Computed values

At the revTPSS level, InAlPBi (Pmc2₁) (remark: doubtful: it includes the strain energy of another functional's geometry) shows a formation energy per atom of -0.02 eV/atom.

At the PET-OMat-S+D3(BJ) (machine-learned potential) level, ordered In₀.₅Ga₀.₅Sb₀.₅P₀.₅ (Cm) shows a highest Γ-point phonon frequency of the simulation cell of 336.8 1/cm and a mixing energy relative to InGaP₂ and InGaSb₂ in the Cm structure of 41.07 meV atom⁻¹.

According to DFT (PBEsol), Ga₄NP₂As (Pmm2) has an average DOS within approximately ±0.4 eV of the Fermi level of 0.031 states/eV per atom and a highest Γ-point phonon frequency of the simulation cell of 544.9 1/cm.

According to DFT (PBEsol), the magnesium mercury oxide Mg₆HgO₇ (Immm) has a B_0 of 153 GPa.

According to DFT (PBEsol), the titanium silver hydride Ti₂AgH₂ (I4/mmm) (remark: without LO-TO splitting) has an ω_max(Γ) of 1329 1/cm.

At the DFT (r2SCAN) level, intermetallic Lu₃ScZn₂In₂ (I4mm) shows a calculated density of 8.769 g cm⁻³, an average distance from each atom to its closest neighbor of 3.005 Å, a lattice parameter a of 4.960 Å, a lattice constant c of 14.32 Å, a mean Sc–neighbor distance (13 nearest neighbors) of 3.199 Å and a mean Lu–neighbor distance (13 nearest neighbors) of 3.222 Å.

At the hybrid DFT (HSE06) level, the copper aluminum tin selenide CuAlSnSe₄ (I4̄) shows a lowest zone-center optical phonon frequency (negative if imaginary) of 64.89 1/cm.

According to mBJ, the lead tin selenide Pb₃SnSe₄ (R3̄m) has a computed bandgap energy of 0.65 eV.

At the DFT (r2SCAN) level, the hafnium tin oxide HfSn₃O₈ (Pmmm) (remark: without LO-TO splitting) shows an ω_max(Γ) of 783 1/cm.

According to DFT (PBEsol), Hf2ZrGa3 (Cmmm) (+2.25% biaxial strain in the (001) plane) has a volume of 18.3 Å^3/atom.

At the optPBE-vdW level, Au₂HPS₄ (P1) shows a volume of 23.5 Å^3/atom.

According to hybrid DFT (HSE06), intermetallic V₄W (I4/m) has an average DOS within approximately ±0.2 eV of the Fermi level of 1.000 states/eV per atom.

At the rigid-ion Morse (force field) level, cubic BaZrO₃ (sheared by +4.5% between the [110] and [001] axes) shows an energy difference ΔE with respect to the unstrained lattice of 7.742 meV atom⁻¹ and a stress in shear of 3.734 GPa.

At the hybrid DFT (HSE06) level, GaAl₅Sb₅As (Cm) shows a volume of 28.2 Å^3/atom.

In the lab, PdBi2 (I4/mmm) shows a volume of 24.46 Å³/atom (diffraction). At the SCAN+rVV10 level, PdBi2 (Pa-3) shows a volume of 25.1 Å^3/atom.

According to DFT (r2SCAN), orthorhombic RuB₂ (biaxial ε_∥ = -1%, (100) plane) has a lowest zone-center optical phonon frequency (negative if imaginary) of 138.1 1/cm.

At the DFT (r2SCAN) level, ordered Hf₀.₅Zr₀.₅V₅ (C2/m) (biaxial ε_∥ = -0.8%, (001) plane) shows a maximum first-shell Zr–neighbour separation r_max of 3.126 Å and an ε_zz (z normal to the (001) plane) of 1.168 %.

According to DFT (PBEsol), β-W ([110] axis strained uniaxially by +0.5%) has an average DOS within approximately ±0.2 eV of the Fermi level of 0.309 states/eV per atom, an energy difference ΔE with respect to the unstrained lattice of 0.398 meV atom⁻¹ and a σ_uniaxial (tensile > 0) of 1.603 GPa.

According to DD-RSH-CAM, the silver mercury bismuth fluoride AgHgBiF₆ (P3) has a computed direct band gap of 6.088 eV.

According to HSE06+BSE, the radium lutetium bismuth oxide Ra₂LuBiO₆ (Fm3̄m) has a refractive index at λ = 589 nm from the Bethe–Salpeter equation of 2.302.

According to DFT (PBEsol), intermetallic Ni₂CuIn₃ (Cmmm) has a volume of 17.1 Å^3/atom.

At the PET-MAD-S 1.6 (machine-learned potential) level, Rb3Ag3Sb2 (R-3m) shows a formation energy per atom of -0.41 eV/atom.

When unstrained BaF2 (Fm-3m) is measured, the smallest direct gap is 11.0 eV (far-UV reflectance). According to GW (G0W0@r2SCAN), cubic BaF₂ (Fm3̄m) (biaxial ε_∥ = -0.8%, (110) plane) has a computed direct band gap of 9.967 eV.

When Ba2LaNbO6 (C2/m) is measured, the volume is 16.10 Å³/atom (diffraction). At the GAM level, the barium lanthanum niobium oxide Ba₂LaNbO₆ (R3̄) shows a volume of 16.7 Å^3/atom.

At the HISS level, V2NbFe (Fm-3m) shows a lowest zone-center optical phonon frequency (negative if imaginary) of 207.1 1/cm.

According to DFT-LDA, Zn₂GaPN₄ (I4̄) has a hole conductivity effective mass (directional harmonic mean) of 0.968 m_0, a G_VRH of 109.2 GPa, an E_VRH of 278.7 GPa, a C11 of 302.8 GPa and a C12 of 151.7 GPa.

According to DFT (PBEsol), intermetallic MoPdZn₂ (P4/mmm) (fixed NbPdZn₂ cell) (remark: doubtful: it relaxed to a cell whose proportions differ from the given one's by over 8%) has an average DOS within approximately ±0.2 eV of the Fermi level of 0.530 states/eV per atom, a Fermi velocity averaged over the Fermi surface of 4.998 10⁵ m/s, a free-carrier plasma energy averaged over all directions of 5.610 eV, an intraband plasma frequency ω_p (E ∥ ab) of 5.900 eV, a ħω_p,c of 4.979 eV and a product of resistivity and electron mean free path, averaged over directions of 9.216 10⁻¹⁶ Ω m².

At the DFT (r2SCAN) level, intermetallic NiPt₃Al₈ (Pm3̄m) shows a lowest zone-center optical phonon frequency (negative if imaginary) of 108.3 1/cm.

At the HISS level, ordered GaSb₀.₇₅P₀.₂₅ (P4̄3m) shows a computed bandgap energy of 0.80 eV.

According to hybrid DFT (HSE06), La₂Zn₂GeIn (Amm2) has an average DOS within approximately ±0.4 eV of the Fermi level of 0.523 states/eV per atom.

According to PBE0, In3Ga3As4P2 (P3m1) has a computed bandgap energy of 1.31 eV.

Experiment gives Au2O3 (Fdd2) a formation enthalpy of -3 kcal/mol, or -0.026 eV/atom. According to DFT (r2SCAN), the gold oxide Au₂O₃ (Fdd2) (remark: doubtful: two programs disagree under PBEsol) has a formation energy per atom of -0.17 eV/atom.